First-principles data

When BaAg2GeTe4 in #23 is calculated with HSE06, the calculated smallest direct band-gap energy E_g,dir is 0.11 eV, the calculated electronic band gap E_g with SOC included is 0.24 eV, the calculated density is 5.84 g/cm³ and the formation energy ΔE_cp relative to the most competing phases is 8 meV per atom. When Tb2O2Te in #139 is calculated with HSE06 (remark: 4f levels left out), the calculated smallest direct band-gap energy E_g,dir is 2.97 eV. When RuAs4 in #20 is calculated with HSE06, the calculated smallest direct band-gap energy E_g,dir is 1.29 eV. When Cd4Ta2O9 in #165 is calculated with HSE06, the calculated smallest direct band-gap energy E_g,dir is 3.94 eV, the calculated density is 8.11 g/cm³ and the formation energy ΔE_cp relative to the most competing phases is -2 meV per atom. We ran HSE06 on Ca2HfO4 in Pbca and found that its calculated smallest direct band-gap energy E_g,dir is 6.16 eV. When La5O2NS4 in #11 is calculated with HSE06+D3, the calculated smallest direct band-gap energy E_g,dir is 2.61 eV, the calculated density is 5.24 g/cm³ and the formation energy ΔE_cp relative to the most competing phases is 146 meV per atom. When Ba3CdTa2O9 in #164 is calculated with r2SCANh, the calculated smallest direct band-gap energy E_g,dir is 5.12 eV, the calculated density is 7.89 g/cm³ and the formation energy ΔE_cp relative to the most competing phases is -53 meV per atom. We ran r2SCAN+rVV10 on ordered AgGa0.5Al0.5S2 in #82 and found that its calculated smallest direct band-gap energy E_g,dir is 2.04 eV. We ran HSE06 on skutterudite Sn3Ir2Se3 in #148 and found that its calculated smallest direct band-gap energy E_g,dir is 1.10 eV. When HgCd2O3 in #166 is calculated with HSE06, the calculated smallest direct band-gap energy E_g,dir is 1.54 eV, the calculated density is 8.62 g/cm³ and the formation energy ΔE_cp relative to the most competing phases is 11 meV per atom. When Pb3Zn3V2TeO14 in P321 is calculated with HSE06, the calculated smallest direct band-gap energy E_g,dir is 4.85 eV, the calculated density is 6.18 g/cm³ and the formation energy ΔE_cp relative to the most competing phases is -27 meV per atom. Experimentally, Pb3Zn3V2TeO14 (P321) has a density of 6.343 g/cm³ (trigonal, X-ray density). When ZnIn2SnP4 in #121 is calculated with HSE06+D3, the calculated smallest direct band-gap energy E_g,dir is 1.69 eV, the calculated density is 4.79 g/cm³ and the formation energy ΔE_cp relative to the most competing phases is 7 meV per atom. We ran HSE06 on Rb2NaGaF6 in Fm-3m and found that its calculated smallest direct band-gap energy E_g,dir is 8.49 eV, its calculated density is 4.13 g/cm³ and its formation energy ΔE_cp relative to the most competing phases is -39 meV per atom. When CsCl-type MgO is calculated with HSE06, the calculated smallest direct band-gap energy E_g,dir is 5.29 eV. Experiment gives MgO (Fm-3m) a band gap of 7.8 eV. When Ca2Hf3O8 in C2/m is calculated with r2SCAN0, the calculated smallest direct band-gap energy E_g,dir is 7.14 eV, the calculated density is 6.80 g/cm³ and the formation energy ΔE_cp relative to the most competing phases is 66 meV per atom. We ran HSE06+D3 on SiSe2 in #164 and found that its calculated smallest direct band-gap energy E_g,dir is 1.91 eV, its calculated electronic band gap E_g with SOC included is 1.02 eV, its calculated density is 5.11 g/cm³ and its formation energy ΔE_cp relative to the most competing phases is 53 meV per atom. In experiments on SiSe2 (Ibam), the density is 3.65 g/cm³. In experiments on SiSe2 (phase not stated), the band gap is 2.4 eV. We ran PBE0 on Ba3La4O9 in #146 and found that its calculated smallest direct band-gap energy E_g,dir is 5.12 eV, its calculated electronic band gap E_g with SOC included is 5.07 eV, its calculated density is 5.87 g/cm³ and its formation energy ΔE_cp relative to the most competing phases is 46 meV per atom. When Zn2As2O7 in #15 is calculated with HSE06, the calculated smallest direct band-gap energy E_g,dir is 4.18 eV and the calculated electronic band gap E_g with SOC included is 4.18 eV. We ran HSE06 on K4ZnF6 in #167 and found that its calculated smallest direct band-gap energy E_g,dir is 7.39 eV. When BaCa3SiN4 in #88 is calculated with HSE06, the calculated smallest direct band-gap energy E_g,dir is 2.69 eV, the calculated electronic band gap E_g with SOC included is 2.38 eV, the calculated density is 3.85 g/cm³ and the formation energy ΔE_cp relative to the most competing phases is 32 meV per atom. When Y2SeS2 in #62 is calculated with vdW-DF-cx, the calculated smallest direct band-gap energy E_g,dir is 0.51 eV. We ran r2SCANh on Ca3In2Ge3O12 in #230 and found that its calculated smallest direct band-gap energy E_g,dir is 4.48 eV, its calculated density is 5.08 g/cm³ and its formation energy ΔE_cp relative to the most competing phases is -55 meV per atom. When Ba4Zr3O10 in #139 is calculated with HSE06, the calculated smallest direct band-gap energy E_g,dir is 4.90 eV, the calculated density is 6.16 g/cm³ and the formation energy ΔE_cp relative to the most competing phases is 0 meV per atom. We ran HSE06 on pyrochlore Nd2Pt2O7 (remark: 4f levels left out) and found that its calculated smallest direct band-gap energy E_g,dir is 3.16 eV. When MgMoN2 in P63/mmc is calculated with HSE06, the calculated smallest direct band-gap energy E_g,dir is 2.44 eV, the calculated density is 6.48 g/cm³ and the formation energy ΔE_cp relative to the most competing phases is -234 meV per atom. When PbTi2O5 in #59 is calculated with HSE06, the calculated smallest direct band-gap energy E_g,dir is 3.98 eV. We ran HSE06 on KBaLaWO6 in F-43m and found that its calculated smallest direct band-gap energy E_g,dir is 4.01 eV, its calculated electronic band gap E_g with SOC included is 3.97 eV, its calculated density is 6.27 g/cm³ and its formation energy ΔE_cp relative to the most competing phases is 45 meV per atom. We ran r2SCANh on SiTeS in #14 and found that its calculated smallest direct band-gap energy E_g,dir is 2.96 eV, its calculated electronic band gap E_g with SOC included is 2.83 eV, its calculated density is 3.32 g/cm³ and its formation energy ΔE_cp relative to the most competing phases is 23 meV per atom. When LuCuS2 in #156 is calculated with HSE06+D3, the calculated smallest direct band-gap energy E_g,dir is 3.24 eV, the calculated density is 6.63 g/cm³ and the formation energy ΔE_cp relative to the most competing phases is -8 meV per atom. We ran HSE06 on Ca3ZnS4 in #215 and found that its calculated smallest direct band-gap energy E_g,dir is 3.63 eV. We ran HSE06 on Hf3SnO8 in #2 and found that its calculated smallest direct band-gap energy E_g,dir is 5.05 eV. We ran HSE06 on AgI4 in #1 and found that its calculated smallest direct band-gap energy E_g,dir is 1.98 eV.